First-principles data

| crystal | space group | case | functional | remark | result | observed |
|---|---|---|---|---|---|---|
| SnSi4Ge5 | Cm | +3.6% biaxial strain in the (010) plane | DFT-PBE | - | a-axis length 13.89 angstrom; unit cell dimension b 3.993 angstrom; cell length c 10.27 angstrom; calculated density 3.980 g/cc; mean distance to the closest neighbouring atom 2.492 angstrom; minimum first-shell distance around Ge 2.468 angstrom | - |
| ZnO | F-43m | - | vdW-DF-C09 | - | average volume per atom 11.8 Å^3/atom | ZnO (P63mc): volume 11.80 Å³/atom (diffraction) |
| FePd | R-3m | - | DFT-PBE | - | a-axis length 2.715 angstrom; cell length c 13.06 angstrom; calculated density 9.696 g/cc; mean distance to the closest neighbouring atom 2.682 angstrom; shortest interatomic distance involving Pd 2.682 angstrom | - |
| MgSnO2 | P3m1 | - | DFT-PBEsol | - | formation energy from the elements -1.78 eV atom⁻¹ | - |
| GeSi2S6 | C222 | - | MACE-MPA-0 (machine-learned potential) | - | lowest zone-center optical phonon frequency (negative if imaginary) -73.67 cm-1 | - |
| BaHfNi4Al6 | P6/mmm | -1% uniaxial strain along [1-100] | MACE-MPA-0 (machine-learned potential) | - | energy difference ΔE with respect to the unstrained lattice 0.345 meV atom⁻¹; σ (uniaxial, tension positive) -1.363 GPa | - |
| Mg3Pb3Zn2S8 | C2/m | same cell size and shape as Mg3Cd3Zn2S8 | DFT-PBE | - | effective mass of electrons 0.39 m0 | - |
| chromium vanadate (CrVO4) | I41md | shear strain of +2.25% between the [100] and [001] directions | WC | - | net spin moment 0.50 Bohr magnetons per atom | - |
| ordered Cd0.5Hg0.5S0.5Se0.5 | R3m | (0001) in-plane biaxial strain of -3% | revPBE | without LO-TO splitting | ω_max(Γ) 262 cm-1 | - |
| ZB indium phosphide | - | - | SevenNet-0+D3(BJ) (machine-learned potential) | without LO-TO splitting | ω_max(Γ) 278 cm-1 | highest zone-centre phonon 305 cm⁻¹ (zinc blende, single crystal, 300 K, Raman scattering) |
| SrCaRu2O6 | Imm2 | +2% uniaxial strain along [100] | DFT-PBEsol | - | a-axis length 5.569 angstrom; unit cell dimension b 7.673 angstrom; cell length c 5.483 angstrom; calculated density 6.036 g/cc; mean distance to the closest neighbouring atom 2.053 angstrom; minimum first-shell distance around O 1.958 angstrom | - |
| LiNbCl3 | P63/mmc | - | DFT-r2SCAN | - | calculated band-gap energy 0.00 eV | - |
| NiRhAl2 | P4/mmm | - | DFT-PBEsol | - | formation energy from the elements -0.87 eV atom⁻¹ | - |
| ordered Ta1.5Nb1.5Sn | Pmm2 | - | DFT-PBEsol | - | density of electronic states g(E) within roughly 0.2 eV on either side of the Fermi level 1.165 states/eV per atom | - |
| PtPbCSn | P3m1 | - | DFT-PBE | - | calculated density 10.16 g/cc; mean distance to the closest neighbouring atom 2.381 angstrom; a-axis length 3.709 angstrom; cell length c 14.63 angstrom; avg. 1NN shell distance (Pt site) 2.668 angstrom | - |
| wurtzite silicon carbide | - | hexagonal wurtzite as starting point | GFN1-xTB (tight binding) | - | single-crystal elastic constant C33 469.4 GPa; single-crystal elastic constant C44 107.4 GPa; relative energy vs. the P63mc polymorph 19.63 meV atom⁻¹ | - |
| Cd5HgS3Se3 | Cm | (001) in-plane biaxial strain of +3% | HSE06@PBE | - | calculated band-gap energy 1.24 eV | - |
| Ba2BiNbO6 | P4/mmm | - | r²SCAN+D3(BJ)-ATM | - | average volume per atom 15.7 Å^3/atom | - |
| Hf4ZrC2N3 | Imm2 | (001) in-plane biaxial strain of -3% | DFT-PBE | - | a-axis length 3.154 angstrom; unit cell dimension b 4.450 angstrom; cell length c 16.56 angstrom; calculated density 12.45 g/cc; mean distance to the closest neighbouring atom 2.226 angstrom; minimum first-shell distance around N 2.225 angstrom | - |
| AlB3N4 | Pmm2 | - | DFT (LDA) | doubtful: it includes the strain energy of another functional's geometry | formation energy from the elements -1.22 eV atom⁻¹ | - |
| Nb3N2 | R-3m | (0001) in-plane biaxial strain of +1% | DFT-PBE | - | perpendicular strain ε⊥ along the (0001) normal -0.893 % | - |
| Ti4Se3Te5 | Pm | - | PBE+D3(BJ) | - | average volume per atom 24.0 Å^3/atom | - |
| antimony(III) telluride (Sb2Te3) | - | 2D form | HSE03 | - | electron affinity 4.16 eV | - |
| ordered NiGe0.25Si0.75 | P21 | (001) in-plane biaxial strain of -3% | CHGNet 0.3.0 (machine-learned potential) | - | energy difference ΔE with respect to the unstrained lattice 6.277 meV atom⁻¹; average in-plane normal stress (+ tensile, − compressive) -2.937 GPa | - |
| Zr6C5N | C2/m | same cell size and shape as Ti6C5N | optB88-vdW | - | density of electronic states g(E) within roughly 0.4 eV on either side of the Fermi level 0.178 states/eV per atom | - |
| stannite copper cadmium tin selenide | I-42m | (001) in-plane biaxial strain of -1.6% | DFT-PBEsol | - | a-axis length 5.711 angstrom; cell length c 11.64 angstrom; calculated density 5.895 g/cc; mean distance to the closest neighbouring atom 2.438 angstrom; minimum first-shell distance around Cu 2.382 angstrom; distance from Cu to its farthest first-shell neighbor 2.382 angstrom | unstrained Cu2CdSnSe4 (stannite, I-42m): density 5.77 g/cm³ (298 K); unstrained Cu2CdSnSe4 (tetragonal, I-42m): a = 5.826 Å |
| PbCaFe2O6 | P4/mmm | - | LAK | - | density of electronic states g(E) within roughly 0.2 eV on either side of the Fermi level 0.106 states/eV per atom; near-EF spin polarization 91.77 %; maximum atom-resolved spin moment 3.523 μB | - |
| zirconium disulfide (ZrS2) | - | 2D form, strained -1.5% along both in-plane axes | DFT-PBEsol | without LO-TO splitting | ω_max(Γ) 363 cm-1 | - |
| ScY3O6 | P-3m1 | - | DFT (LDA) | - | calculated min. direct gap 3.233 eV | - |
| LaMn2F11 | I4/mcm | - | DFT-r2SCAN | - | net spin moment 0.00 Bohr magnetons per atom | - |
| ZnSe | P4/nmm | - | PET-OMat-S (machine-learned potential) | doubtful: it includes the strain energy of another functional's geometry | formation energy from the elements -0.54 eV atom⁻¹ | ZnSe (F-43m): formation enthalpy -163 kJ/mol, or -0.846 eV/atom |
| Cr3Pb | Pm-3n | - | MACE-MPA-0 (machine-learned potential) | - | lowest zone-center optical phonon frequency (negative if imaginary) 52.53 cm-1 | - |